| Compound | Space group | Case | Functional | Result | experimental value |
|---|---|---|---|---|---|
| YLaCo2Si2 | P4mm | at 4 gigapascals | PBE | density of states within about 0.2 eV of the Fermi energy 0.753 states/eV per atom | - |
| FeCoO4 | - | 2D sheet, isotropic in-plane strain of +3% | PBEsol | magnetic moment 0.50 μB per atom | - |
| Mg3Sb2P4 | P-43m | - | PBE | density of states within about 0.2 eV of the Fermi energy 0.210 states/eV per atom | - |
| wurtzite SiC | - | initial structure: wurtzite | AM05 | V/N 10.3 Å3/atom | volume 10.34 Å³/atom (diffraction) |